Calculated properties

| compound | space group | case | functional | remark | result | observed |
|---|---|---|---|---|---|---|
| Cd₈S₇Se | P3m1, no. 156 | - | PBE+D3 | - | hole effective mass m_h* harmonically averaged over directions 0.393 m0 | - |
| GeTi₃O₈ | R3m, no. 160 | - | DFT-LDA | - | mean atomic volume 22.7 Å³/atom | - |
| hexagonal GaP | - | shear strain of +1.2% between the [11-20] and [0001] directions | HSE06@PBE | - | calculated energy gap 2.03 eV | GaP (P63mc): band gap = 2.19 eV (nanostructure, film, 10 K, photoluminescence excitation) |
| ZrAl₂BaO₆ | R32, no. 155 | - | GGA-PBEsol | - | calculated lowest direct bandgap 3.122 eV | - |
| Hf₂N₂S | P-3m1, no. 164 | - | HSE | - | calculated energy gap 1.74 eV | - |
| Fe₄CdB₄Pb | Cmmm, no. 65 | 16 GPa | PET-OMat-S (machine-learned potential) | - | mean atomic volume 10.1 Å³/atom | - |
| α-Si₃N₄ | P31c, no. 159 | +1.5% biaxial strain parallel to (0001) | GFN1-xTB (tight binding) | doubtful | hole effective mass m_h* harmonically averaged over directions 2.524 m0 | - |
| CuSe2O5 | C2/c | +1.5% biaxial strain in the (010) plane, other dimensions held | SevenNet-0+D3(BJ) (machine-learned potential) | not the ground state | strain-induced change in total energy 0.837 meV/atom; average in-plane normal stress (+ tensile, − compressive) 0.602 GPa | - |
| wurtzite SiGe | P6₃mc, no. 186 | - | AM05 | - | calculated lowest direct bandgap 0.436 eV | - |
| MgKP | P4/nmm, no. 129 | - | PET-OMat-S+D3(BJ) (machine-learned potential) | - | mean atomic volume 24.0 Å³/atom | - |
| WSi₃C₄ | P3m1, no. 156 | +0.75% biaxial strain parallel to (0001) | GFN1-xTB (tight binding) | - | DOS within ~0.4 eV of E_F 0.214 states/eV per atom | - |
| Bi₃SbSeTe₅ | Cm, no. 8 | -1% biaxial strain parallel to (100) | PBE+D3(BJ) | - | longest Se–neighbour distance in the first coordination sphere 2.898 angstrom; out-of-plane strain normal to (100) 1.142 % | - |
| LiCaBi | F-43m | - | revPBE | - | calculated lowest direct bandgap 1.385 eV | - |
| Ba2H3NO6 | P-62m | +3.6% biaxial strain in the (0001) plane | WC | - | strain-induced change in total energy 10.34 meV/atom; average in-plane normal stress (+ tensile, − compressive) 3.443 GPa | - |
| ZnPbSSe | P3m1, no. 156 | 6 GPa | WC | - | calculated energy gap 0.43 eV | - |
| Co₄FeMgO₈ | I-4m2, no. 119 | - | PBE+U | - | unit-cell edge length a 5.769 angstrom; lattice constant c 8.238 angstrom | - |
| Zn₅Mg₃O₈ | Cm, no. 8 | -0.75% biaxial strain parallel to (100) | GGA-PBEsol | - | conduction-band effective mass 0.23 m0 | - |
| V₂C | Fd-3m, no. 227 | - | PET-OMat-S (machine-learned potential) | - | mean atomic volume 11.2 Å³/atom | V2C (Pbcn): volume = 10.99 Å³/atom (diffraction) |
| Zn₃Cd₂MgO₆ | C222, no. 21 | +1% biaxial (010) strain at constant perpendicular cell length | GGA-PBE | - | calculated energy gap 0.53 eV | - |
| Cu₆S₅Te | P3m1, no. 156 | - | GGA-PBE | - | formation energy from the elements -0.14 eV/atom | - |
| In₂SeS | P3m1, no. 156 | 3 GPa | PET-OMAD-S+D3(BJ) (machine-learned potential) | - | mean atomic volume 24.2 Å³/atom | - |
| Hf₃Se₅Te | - | atomically thin sheet, ε = +1.6% along the shortest lattice translation, zero transverse strain | HSE06@PBE | - | calculated lowest direct bandgap 2.124 eV | - |
| Na₃SI | Pm-3m, no. 221 | relaxed from the R32 structure | GGA-PBE | without LO-TO splitting | highest Γ-point phonon frequency 304 cm⁻¹ | - |
| MnTe | P6₃/mmc, no. 194 | - | rSCAN | - | largest local magnetic moment (spin contribution) 4.017 μ_B | ordered moment = 5 μB (NiAs type, for Mn) |
| Ta₃N₅ | Cmcm, no. 63 | - | HSE06@PBE | - | calculated energy gap 2.42 eV | - |
| GaInPSb | Pmm2, no. 25 | +2% biaxial strain parallel to (001) | GGA-PBEsol | - | calculated energy gap 0.00 eV | - |
| Nb₂LiKO₆ | R3, no. 146 | - | MACE-MPA-0 (machine-learned potential) | - | mean atomic volume 15.1 Å³/atom | - |
| Sn₂Au₃Ni₃ | R-3m, no. 166 | +1% biaxial strain parallel to (10-10) | r2SCAN+rVV10 | - | DOS within ~0.2 eV of E_F 0.444 states/eV per atom | - |
| InAuO₂ | P6₃/mmc, no. 194 | - | r²SCAN | doubtful: it includes the strain energy of another functional's geometry | formation energy from the elements -1.20 eV/atom | - |
| beta-Ti | - | - | rSCAN | - | mean atomic volume 17.1 Å³/atom | volume = 17.68 Å³/atom (298 K, diffraction) |
| Au₂ClBr | I4₁md, no. 109 | -2.4% biaxial strain parallel to (001) | GGA-PBE | - | calculated lowest direct bandgap 2.049 eV | - |
| TiHfSi₂ | Pmmm, no. 47 | - | DFT-LDA | - | crystal density 7.702 g cm⁻³; average nearest-neighbor distance 2.659 angstrom; unit-cell edge length a 3.701 angstrom; unit cell dimension b 3.820 angstrom; lattice constant c 4.309 angstrom; ⟨d_NN⟩ (Hf site, 12-fold coordination) 2.793 angstrom | - |